DFT results

| crystal | space group | system | experiment | functional | result |
|---|---|---|---|---|---|
| TiZrCa2Si2O10 | P-1 | - | - | HSE06 | computed band gap 5.08 eV |
| TlHf3 | I4/mmm | - | - | r2SCAN | mass density 14.07 g/cm3; ΔE vs. competing phases -5 meV per atom; cohesive energy Ec 5.37 eV per atom; DOS at the Fermi level 0.58 per eV per atom |
| Zn2GeS4 | I-42m | - | - | r2SCAN | hole polaron level depth (ε_pol − E_VBM) 0.64 eV; EST (hole) 0.07 eV |
| Sc2AsS | R-3m | B in an interstitial position | - | r2SCAN | interstitial boron binding energy -2.72 eV; effective volume of one added boron atom 4.1 Å^3; M_tot(host cell + one B atom) − M_tot(host cell) 0.00 μB |
| TaLi5O5 | C2/m | - | - | an optimally tuned hybrid (PBE-based) | tuned short-range Hartree–Fock exchange fraction 29.7 %; spread of the Wannier function used for tuning 1.02 Å² |
| Ba3Sn2O7 | I4/mmm | - | - | HSE06 | net magnetic moment μ 0.00 μB per atom |
| Al5Cu5Sm2 | Pmmm | - | - | r2SCAN | B0 109 GPa |
| Ga12BaO19(10-10) slab | P63mc | - | - | r2SCAN | surface energy per unit area 1.67 J m⁻² |
| CuAu-I-type PtMn | - | - | volume 14.66 Å³/atom (diffraction) | r2SCAN | volume 14.7 Å³ per atom |
| IrGe32Si31 | P-43m | - | - | r2SCAN | mass density 4.12 g/cm3; ΔE vs. competing phases 59 meV per atom; cohesive energy Ec 4.28 eV per atom; DOS at the Fermi level 0.12 per eV per atom |
| Ga15InTe8Se32 | I-4 | - | - | HSEsol | computed electronic band gap Eg with SOC included 2.20 eV; mass density 5.39 g/cm3; ΔE vs. competing phases 2 meV per atom |
| BiSbTe2S | R3m | - | - | HSE06 | computed Eg (direct) 0.54 eV |
| InAgCa2(100) slab | Pmma | - | - | r2SCAN | E_ads of H2O (r2SCAN) -0.84 eV; E_ads of NH3 (r2SCAN) -0.85 eV; H2O adsorption energy minus NH3 adsorption energy with the r2SCAN meta-GGA functional 0.013 eV |
| Ir8As23N | Pm | no spin | - | r2SCAN | ΔHf -0.39 eV per atom |
| RbH2I3O9 | P1 | - | - | DD-r2SCANH with spin-orbit coupling | computed band gap 5.82 eV |
| BeHg7Sr8S16 | P-1 | - | - | r2SCAN | ΔHf -1.33 eV per atom |